DFT results

compound  symmetry  case  expt.  theory  remark  result
Cu₂CaSiSe₃Te  Amm2  Cm order with 41% unlike pairs  -  r2SCAN meta-GGA  doubtful: it includes the strain energy of another functional's geometry  E_f -0.71 eV per atom
calcium palladium oxide CaPdO₃  P6₃mc  -  -  AM05  -  V/N 13.6 Å^3/atom
intermetallic ZrAuCuIn  F4̄3m  on the lattice of ZrRhCuIn  -  MGGAC  -  computed band-gap energy 0.00 eV
Cd₄HgSe₂Te₃  R3m  -  -  HSE06 hybrid DFT  -  computed Eg^dir 0.762 eV
NbPt2  Fd-3m  on the lattice of NbNi2  -  DFT-LDA  -  DOS near EF (about ±0.2 eV) 0.774 states/eV per atom
carbon dioxide-III  -  at 2 GPa  CO2 (Pa-3) at ambient pressure: volume 14.82 Å³/atom (150 K, diffraction)  DFT-LDA  -  V/N 11.2 Å^3/atom
CdBe2HgS4  I-42m  -  -  PET-OMat-S (machine-learned potential)  -  elastic tensor component C44 40.32 GPa; Poisson's ratio (Voigt–Reuss–Hill average) 0.298; polycrystalline longitudinal sound velocity 4.799 km s⁻¹; polycrystalline transverse sound velocity 2.575 km s⁻¹; θD from the mean sound velocity 316.7 K
Co21B6Sn2  Fm-3m  -  -  MGGAC  -  DOS near EF (about ±0.4 eV) 0.805 states/eV per atom; spin polarization near the Fermi level -54.79 %; largest single-site spin moment (m_max) 2.168 μB
TiWO5  Pmc21  +1.5% uniaxial strain along [100], other dimensions held  -  DFT (PBEsol)  -  mean NN distance 1.792 angstrom; smallest first-neighbour distance of oxygen 1.722 angstrom; maximum first-shell bond length around oxygen 1.886 angstrom
palmierite-type strontium orthovanadate  -  -1.5% biaxial strain in the (0001) plane  -  r2SCAN meta-GGA  -  electron band mass 2.21 m₀
PSeCl  P2₁/m  on the lattice of AsSeCl  -  r²SCAN+D3(BJ)  -  onset of the high-absorption region (α ≥ 10/μm) 2.199 eV; reflectance at 589 nm 33.93 %; index of refraction at 589 nm 3.753; optical constant k at λ = 589 nm 0.359; index of refraction at 193 nm 1.419; optical constant k at λ = 193 nm 1.727
tantalum niobium oxide TaNbO₅  Pm  -  -  HSE06 hybrid DFT  -  computed band-gap energy 3.10 eV